DFT results

Q: What does r²SCAN give for rhombohedral F₂HK in R-3m, no. 166 (remark: doubtful: two programs disagree under PBEsol; without LO-TO splitting)?
A: The highest Γ-point phonon frequency is 1352 1/cm.
In the lab, F2HK (I4/mcm) shows a highest zone-centre phonon of 1450 cm⁻¹ (infrared absorption between 90 and 293 K).

Q: What does r²SCAN+D3(BJ) give for rhombohedral NaScBi₂O₆ (sodium scandium bismuth oxide) in R3, no. 146 (remark: doubtful)?
A: The static dielectric constant ε0 is 21.

Task: estimate the HSE result for tetragonal MoPt₄ intermetallic in I4/m, no. 87 ((001) plane strained biaxially by +0.5%).
Answer: cell volume per atom 15 Å³ per atom

Q: What does r²SCAN give for tetragonal SrPdSn₃ intermetallic in I4mm, no. 107?
A: The electrical resistivity at 300 K is 24 micro-ohm cm.

Q: What does HSEsol+SOC give for rhombohedral Ba₂FN in R-3m, no. 166?
A: The calculated band gap Eg is 1.8 eV.

Q: What does WC give for sphalerite (SZn)?
A: The calculated band gap Eg is 2.1 eV.
In the lab, it shows a band gap of 3.68 eV (zincblende, 300 K).

Q: What does SG4 give for monoclinic Ag₃Au₃Zn₄ intermetallic in C2/m, no. 12?
A: The DOS near EF (about ±0.4 eV) is 0.254 states/eV per atom and the mixing energy relative to Au₃Zn₂ and Ag₃Zn₂ in the Immm structure is -29.72 meV/atom.

Q: What does r²SCAN give for Zn2Ge2P3Sb in C2 (-3.6% uniaxial strain along [010])?
A: The frequency of the lowest Γ-point optical mode (negative values denote imaginary frequencies) is 81.68 1/cm.

Q: What does r²SCAN give for rhombohedral Al₄C₃ (+5.4% shear deformation between [0001] and [11-20]) (remark: without LO-TO splitting)?
A: The highest Γ-point phonon frequency is 881 1/cm.
In the lab, Al4C3 (R-3m) shows a highest zone-centre phonon of 864 cm⁻¹ (the highest of six Raman-active modes, at room temperature, by Raman spectroscopy, on a powder).

Q: What does EAM (force field) give for L10 CoPt in P4/mmm (remark: without LO-TO splitting)?
A: The highest Γ-point phonon frequency is 245 1/cm.

Task: estimate the HSE result for tetragonal BaGa₂Te₄ (barium gallium telluride) in P4/nbm, no. 125.
Answer: maximum zone-centre vibrational frequency of the computational cell 238.4 1/cm

Q: What does LDA give for MgCdSn2P4 in I-4?
A: The calculated band gap Eg is 0.9 eV.

Q: What does GGA-PBEsol give for tetragonal Ni₂PtPd intermetallic in P4/mmm, no. 123?
A: The DOS near EF (about ±0.2 eV) is 1.581 states/eV per atom, the average electron speed at the Fermi level is 2.662 10⁵ m/s, the spin polarization ratio near the Fermi energy is -58.26 %, the Voigt–Reuss–Hill shear modulus is 92.25 GPa, the polycrystalline Young's modulus (Hill) is 244.1 GPa and the c11 is 321.2 GPa.

Task: estimate the DD-PBE0 result for wurtzite-derived BeN₂Si (under an applied pressure of 2.5 GPa).
Answer: calculated lowest direct band-gap energy E_dir 7.309 eV

Task: estimate the PET-OMAD-S (machine-learned potential) result for rhombohedral In₃Ga₃Al₂As₈ (indium gallium aluminum arsenide) in R3m, no. 160 (remark: without LO-TO splitting).
Answer: highest Γ-point phonon frequency 357 1/cm

Task: estimate the r²SCAN+D3(BJ) result for 1T-Se₂Ta (uniaxial [11-20] strain of -1.6%).
Answer: cell volume per atom 22 Å³ per atom
In the lab, unstrained Se2Ta (P63/mmc) shows a volume of 21.67 Å³/atom (diffraction).

Task: estimate the r²SCAN result for BiInF6 in R-3.
Answer: θD from elastic constants 199.3 K

Q: What does r²SCAN give for wurtzite BeS (under an applied pressure of 1.5 GPa)?
A: The frequency of the lowest Γ-point optical mode (negative values denote imaginary frequencies) is 165.3 1/cm, the average lattice thermal conductivity at 300 K is 134.8 W m⁻¹ K⁻¹, the lattice contribution to the thermal conductivity normal to the c axis at 300 K is 136.2 W m⁻¹ K⁻¹, the c-axis lattice thermal conductivity at 300 K is 131.8 W m⁻¹ K⁻¹ and the mean phonon thermal conductivity κph at 300 K, excluding phonon-isotope scattering is 145.2 W m⁻¹ K⁻¹.

Q: What does GGA-PBEsol give for rhombohedral Al₃As₂B₂P₃ in R3m, no. 160 ((0001) plane strained biaxially by +1.5%) (remark: without LO-TO splitting)?
A: The highest Γ-point phonon frequency is 734 1/cm.

Q: What does GGA-PBEsol give for monoclinic ordered Ga₀.₂₅Al₀.₇₅N in Cm, no. 8?
A: The shear sound speed (polycrystalline) is 5.378 km/s and the θD from elastic constants is 807.6 K.

Q: What does GGA-PBEsol give for LaCo2Ga5 in Immm?
A: The θD from elastic constants is 328.8 K.

Task: estimate the HSE result for orthorhombic BiMoN₃ (bismuth molybdenum nitride) in Pmc2₁, no. 26 (at the lattice parameters of YMoN₃).
Answer: average nearest-neighbor distance ⟨dNN⟩ 1.899 Å and mean bond length between the Bi site and its 8 nearest neighbours 2.565 Å

Q: What does r²SCAN give for orthorhombic AlBNP in Pmc2₁, no. 26 ((100) plane strained biaxially by +1.5%)?
A: The frequency of the lowest Γ-point optical mode (negative values denote imaginary frequencies) is 176.0 1/cm, the average lattice thermal conductivity at 300 K is 62.87 W m⁻¹ K⁻¹ and the mean phonon thermal conductivity κph at 300 K, excluding phonon-isotope scattering is 63.59 W m⁻¹ K⁻¹.

Task: estimate the PET-OMat-S (machine-learned potential) result for hexagonal CN₅Ta₆ in P-6m2, no. 187.
Answer: Voigt–Reuss–Hill shear modulus 206.8 GPa, polycrystalline Young's modulus (Hill) 513.3 GPa, c11 609.9 GPa, c12 183.3 GPa, c13 163.1 GPa and c33 744.6 GPa

Q: What does PET-OMAD-S (machine-learned potential) give for TaNbPd3 in Cmcm (on the lattice of TaNbAu3) (remark: without LO-TO splitting)?
A: The highest Γ-point phonon frequency is 191 1/cm.

Q: What does DD-RSH-CAM give for trigonal NaLi₂YP₂ (sodium lithium yttrium phosphide) in P-3m1, no. 164?
A: The calculated band gap Eg is 1.1 eV.

Q: What does GGA-PBEsol give for B19 MoRh (uniaxially strained by +2.4% along [010], zero transverse strain)?
A: The DOS near EF (about ±0.2 eV) is 0.796 states/eV per atom, the average electron speed at the Fermi level is 4.950 10⁵ m/s and the uniaxial normal stress (compression negative) is 11.93 GPa.

Q: What does HSE give for ThCr2Si2-type Co₂LaP₂ (under an applied pressure of 2 GPa)?
A: The calculated band gap Eg is 0.0 eV.
As measured, Co2LaP2 (I4/mmm) at ambient pressure has a band gap of 0 eV (a metal, no gap).

Task: estimate the GAM result for monoclinic NbVC (niobium vanadium carbide) in P2₁/m, no. 11.
Answer: formation enthalpy -0.1 eV/atom

Q: What does r²SCAN give for monoclinic Mg₂Zn₂CdO₅ (magnesium zinc cadmium oxide) in Cm, no. 8?
A: The calculated band gap Eg is 1.5 eV.

Task: estimate the GGA-PBEsol result for Pt5Ge in C2/m.
Answer: θD from elastic constants 212.8 K

Q: What does r²SCAN+rVV10 give for monoclinic BaBr₆Ge₂ in C2/m, no. 12 (remark: without LO-TO splitting)?
A: The highest Γ-point phonon frequency is 168 1/cm.